Calculated properties

r2SCAN gives Cr2P3 (space group C2/m) a largest sphere-integrated spin magnetisation of 2.25 μ_B.

r2SCAN gives BaCu2CrS4 (space group I222) an E_above_hull of 123 meV/atom, a cohesive energy E_c of 4.11 eV atom⁻¹ and a density of 4.09 g/cm³.

HSE06 gives KV3O8 (space group P2_1/m, #11) a calculated band gap of 3.46 eV. When it is measured, the band gap is 1.91 eV (powder, diffuse reflectance).

r2SCAN gives LiCa2NpN4 (space group I4/mmm, #139) a nearest-neighbour Np–N distance of 1.93 Å, a nearest-neighbour Li–N distance of 2.29 Å and a nearest-neighbour Ca–N distance of 2.38 Å.

HSE06 gives Li4IBr2Cl (space group Pmn2_1, #31) a calculated band gap of 5.93 eV.

r2SCAN shifted to the HSE06 gap+SOC gives BiScO3 (space group R3c) an E_onset (direct absorption, α = 1/μm) of 3.89 eV, a calculated offset of the absorption onset above the band gap of 0.07 eV, an E_onset (direct absorption, α = 10/μm) of 4.00 eV, a direct absorption coefficient at 589 nm of 0.00 per μm and an ideal PCE at 0.5 μm absorber thickness (direct transitions only) of 0.1 %.

r2SCAN+rVV10 gives C7H3Cl2NO (space group P-1, #2) an E_f of -0.11 eV atom⁻¹.

r2SCAN predicts that BaMg7Ag5 (space group Imm2, #44) has a CIELAB lightness of 90, a color coordinate a* of 2, a b* coordinate in CIELAB colour space of 7 and a chroma C* of 7.

r2SCAN gives Sc3Zr (space group Pmm2) a magnetic moment of 0.00 Bohr magnetons per atom.

r2SCAN+rVV10 gives NaTlCdTe2 (space group C2/m) a mean Na Bader volume of 10.7 Å3, a mean Tl Bader volume of 33.1 Å3, a mean Cd Bader volume of 24.3 Å3 and a mean Te Bader volume of 47.9 Å3.

r2SCAN+U+rVV10 predicts that Cs2MoI2Cl4 (space group I4/mmm, #139) has a m_h (∥ ab) of 3.1 m_0 and a hole effective mass along [001] of 2.1 m_0.

r2SCAN+rVV10 predicts that C17H15BrN2O3 (space group P-1) has a calculated smallest valence-to-conduction band separation at the same k-point of 3.79 eV.

r2SCAN gives NaRhGeO4 (space group Imma, #74) a second-order elastic constant C11 of 252 GPa, a second-order elastic constant C12 of 83.4 GPa, a second-order elastic constant C13 of 103 GPa, a second-order elastic constant C22 of 265 GPa, a second-order elastic constant C23 of 157 GPa and a second-order elastic constant C33 of 208 GPa.

r2SCAN predicts that NbCoRu (space group P6_3/mmc, #194) has a bare conduction-electron plasma energy E_p of 4.24 eV, a lowest of the three principal unscreened plasma energies of 4.02 eV, a lowest plasmon excitation energy of 10.09 eV, an absorptance averaged over the solar spectrum in the opaque limit of 39 %, a T_lum (film thickness 10 nm) of 10 % and a hyperbolic bandwidth of 0.00 eV.

HSE06 predicts that La4BiSe2S (space group Imma, #74) has a calculated band gap of 0.00 eV.

r2SCAN+U gives RbCeCr2O8 (space group C2/m, #12) a magnetic moment of 0.08 Bohr magnetons per atom.

r2SCAN predicts that RuB (space group P-6m2, #187) has a bare conduction-electron plasma energy E_p of 5.98 eV, a lowest of the three principal unscreened plasma energies of 3.77 eV, a lowest plasmon excitation energy of 13.57 eV, an onset of interband transitions of 0.68 eV, an absorptance averaged over the solar spectrum in the opaque limit of 48 % and a T_lum (film thickness 10 nm) of 31 %.

r2SCAN+rVV10 predicts that La2ZnSe4 (space group P2_1/m, #11) has an electron density-of-states effective mass of 0.40 m_0, a conduction-band effective DOS at 300 K of 6.3e+18 cm⁻³, an energy separation to the next conduction band of 1.29 eV, an effective mass (holes) of 0.53 m_0, a m_dh* of 0.93 m_0 and a valence band effective density of states N_v at 300 K of 2.3e+19 cm⁻³.

r2SCAN predicts that In4Ga5Bi (space group Pmmn, #59) has an average QTAIM charge of In of 0.19 e, an average QTAIM charge of Ga of -0.10 e and an average QTAIM charge of Bi of -0.27 e.

r2SCAN+rVV10 predicts that KNa(SH)2 (space group C2/m, #12) has a m_h* along b of 0.48 m_0, an effective hole mass along a direction 9° from the a axis of 1.5 m_0 and a m_h at 9° to the (001) plane normal of 13 m_0.

r2SCAN gives Ag4InSb (space group F-43m) a reflectivity at 450 nm of 67 %, a reflectivity at 550 nm of 66 %, a reflectivity at 633 nm of 61 % and a reflectivity at 650 nm of 61 %.

r2SCAN gives NaLiRhO3 (space group C2/m) an average QTAIM charge of Na of 0.87 e, an average QTAIM charge of Li of 0.91 e, an average QTAIM charge of Rh of 1.56 e and an average QTAIM charge of O of -1.11 e.

r2SCAN+rVV10 predicts that NiPt2Se6 (space group C2/m, #12) has a mean Ni Bader volume of 10.5 Å3, a mean Pt Bader volume of 17.4 Å3 and a mean Se Bader volume of 24.9 Å3.

r2SCAN predicts that MgPd6Cu5 (space group Cmmm, #65) has an average QTAIM charge of Mg of 1.60 e, an average QTAIM charge of Pd of -0.44 e and an average QTAIM charge of Cu of 0.21 e.

r2SCAN+U gives NiTi3V2(PO4)6 (space group R3, #146) a second-order elastic constant C15 of -1.7 GPa.

r2SCAN+rVV10 shifted to the HSE06 gap predicts that NaTlPb2Cl8 (space group P2/m, #10) has a principal refractive index at 589 nm (42° from a) of 2.09, a refractive index n_b at 589 nm of 2.10 and a n (λ = 589 nm, E at 43° to c) of 2.17.

r2SCAN predicts that BeGeP2 (space group I-42d) has a Ge 4s orbital occupancy per atom of 1.3, a DOS-weighted average of E − E_VBM over occupied Ge 4s states of -9.60 eV, a Ge 4p orbital occupancy per atom of 2.4, a P 3p orbital occupancy per atom of 3.6 and a DOS-weighted average of E − E_VBM over occupied P 3p states of -3.30 eV.

r2SCAN predicts that CuMgP2O7 (space group C2, #5) has a bulk modulus B of 122 GPa.

r2SCAN gives MgNi8 (space group I4/mmm, #139) a volume-normalized absorption cross section of a small nanosphere in water (400–700 nm) of 16 μm²/μm³ and a volume-normalized absorption cross section of a small nanosphere in water (700–1350 nm) of 3.8 μm²/μm³.

r2SCAN gives LaIn2 (space group P6/mmm, #191) a bare conduction-electron plasma energy E_p of 4.13 eV, a lowest of the three principal unscreened plasma energies of 3.79 eV, a lowest plasmon excitation energy of 12.36 eV, a localised surface plasmon Q factor (−ε_1/ε_2) for 633 nm light of 0.25, an absorptance averaged over the solar spectrum in the opaque limit of 42 % and a T_lum (film thickness 10 nm) of 27 %.

r2SCAN gives ScCuIn2 (space group Cmcm, #63) a CIELAB lightness of 77, a color coordinate a* of 1, a b* coordinate in CIELAB colour space of 1 and a chroma C* of 2.

r2SCAN gives CaNbAl11 (space group C2/m, #12) a d_NN(Al–Al) of 2.65 Å, a nearest-neighbour Nb–Al distance of 2.66 Å and a nearest-neighbour Ca–Al distance of 3.30 Å.